Ni3Ta (space group P2_1/m, No. 11) by vdW-DF3-opt2 => site-resolved spin magnetic moment of Ni 0.00 Bohr magnetons
KSbSe2 (space group P-1, No. 2) by DFT-HSE06 (remark: it relaxed far from the starting structure) => unit-cell parameter a 6.664 Å, unit-cell parameter b 6.599 Å, cell parameter along the c axis 12.444 Å, unit-cell parameter α 90.30 degrees, lattice parameter β 96.90 degrees, unit-cell parameter γ 90.54 degrees
full-Heusler Pd2LiGe by r2SCAN+rVV10 => crystal cohesive energy 4.23 eV per atom
NiWO4 (space group P2/c), on the r2SCAN+rVV10 structure by DFT-HSE06 (remark: on the structure from r²SCAN+rVV10) => optical dielectric constant 5.02
BiTeI (bismuth tellurium iodide) (space group P3m1, No. 156) by PBE0 => E_f -0.41 eV per atom; vs lab value: formation enthalpy = -0.2853 eV/atom (298 K, EMF data of Aliev and Babanly 2008)
IrHo (space group Pm-3m, No. 221) by revPBE+D3 => V/N 19.0 Å^3/atom; vs lab value: volume = 19.36 Å³/atom (diffraction)
alpha-AlCe3 by r2SCAN+D3 => unit-cell parameter a 6.697 Å, cell parameter along the c axis 5.265 Å; vs lab value: a = 7.043, c = 5.451 Å (diffraction)
Nd2Zr2O7 (space group Fd-3m) by PBE0 (remark: 4f levels left out) => calculated minimum direct band gap 5.98 eV
scacchite (manganous chloride) by DFT (LDA) => site-resolved spin magnetic moment of Mn 4.17 Bohr magnetons
ZrLa2S5 (space group Pnma, No. 62) by DFT-r2SCAN => unit-cell parameter a 11.592 Å, unit-cell parameter b 8.222 Å, cell parameter along the c axis 7.444 Å; vs lab value: a = 11.478, b = 8.201, c = 7.38 Å (100 K, diffraction, on the paper's own axes)
TiOBr (space group Pmmn), on the r2SCAN+U+rVV10 structure by G₀W₀@HSE06 => calculated band gap 2.83 eV; vs lab value: band gap = 1.65 eV (bulk)
FeAl (iron monoaluminide) (space group Pm-3m, No. 221) by HSEsol => site-resolved spin magnetic moment of Fe 2.73 Bohr magnetons; vs lab value: ordered moment = 0 μB (for Fe)
PtSe2 (platinum(IV) selenide) (space group P-3m1, No. 164) by RPBE (remark: it relaxed far from the starting structure; the highest of several in any direction) => longitudinal optical phonon frequency at the Γ point 219 cm-1
euclase (BeAlSiO5H) by revPBE+D3 => V/N 8.7 Å^3/atom; vs lab value: volume = 8.67 Å³/atom (diffraction)
chalcopyrite CdGeAs2 (space group I-42d) by LAK => longitudinal elastic wave velocity 4.21 km/s, shear wave velocity 2.33 km/s, Debye temperature (Θ_D) 256 K; vs lab value: longitudinal speed of sound = 3.78 km/s, Debye temperature = 253 K (single crystal)
PbTl4Te3 (space group I4/mcm, No. 140), on the r2SCAN+rVV10 structure by CAM-B3LYP => calculated band gap 2.50 eV; vs lab value: band gap = 0.19 eV (tetragonal, single crystal, ellipsometry / UV-vis diffuse reflectance)